Formula; Space group; System; Functional; Remark; E_form [eV/atom]; experiment
orthorhombic NiGe; -; -; PBE; doubtful: it includes the strain energy of another functional's geometry; -0.22; -
MgZnAl4O8; F-43m; -; PBE; doubtful: it includes the strain energy of another functional's geometry; -2.77; -
alpha-LiAlO2; R-3m; -; PBE; -; -2.70; LiAlO2 (phase not stated): formation enthalpy -1188.7 kJ/mol (298 K)
InSb3SeTe5; Pm; ultrathin sheet, 1 ML; SevenNet-0+D3(BJ) (machine-learned potential); -; -0.14; -
CuO; P4_2/mmc; -; PBE; doubtful; -0.54; CuO (monoclinic, C2/c): formation enthalpy -157.3 kJ/mol
YScInN3; P2/m; -; MACE-MPA-0 (machine-learned potential); -; -1.09; -
TiNbCN; C2/m; -; r2SCAN+rVV10; doubtful: it includes the strain energy of another functional's geometry; -1.30; -
Cu2In2SSe3; C2; -; PET-MAD-S 1.6 (machine-learned potential); -; -0.58; -
ordered GaP0.5As0.5; Pmc2_1; -; PW91; doubtful: it includes the strain energy of another functional's geometry; -0.37; -
YOCl; P4/nmm; -; MACE-MPA-0 (machine-learned potential); -; -3.20; formation enthalpy -1005 kJ/mol (powder, 298 K, solution calorimetry in 4 N HCl)
BiSbSeTe2; C2/m; -; r2SCAN+rVV10; doubtful: it includes the strain energy of another functional's geometry; -0.27; -
wurtzite-derived ZnSiN2; -; -; PBEsol+D3; doubtful: it includes the strain energy of another functional's geometry; -0.94; -
SnGeSi4; P-1; -; PBE; doubtful: it includes the strain energy of another functional's geometry; 0.07; -
ScHfZr3AlN2; P3m1; -; PBEsol; -; -1.09; -
GaAl3Sb2As2; Pm; -; LDA; -; -0.29; -
BiInSe3; R3m; -; PBE+D3(BJ); -; -0.45; -
ordered Ta0.5Nb0.5Ru; P4/mmm; -; MACE-MPA-0 (machine-learned potential); -; -0.28; -
CuSnO2; P4mm; -; LDA; doubtful: it relaxed to a cell whose proportions differ from the given one's by over 8%; -1.00; -
PbGeSSe; Pmn2_1; -; LDA; doubtful: it includes the strain energy of another functional's geometry; -0.40; -
NaBiO2; C2/c; -; revPBE; -; -1.27; -
CdZn4S4Se; R3m; -; PBEsol; doubtful: it includes the strain energy of another functional's geometry; -0.67; -
Sn3STe2; P-3m1; -; PBEsol; -; -0.34; -
ordered Zr0.5Ti0.5Si; Pmn2_1; -; PBE; doubtful: it includes the strain energy of another functional's geometry; -0.84; -
CuAs2; Pnnm; -; PBE; -; 0.08; -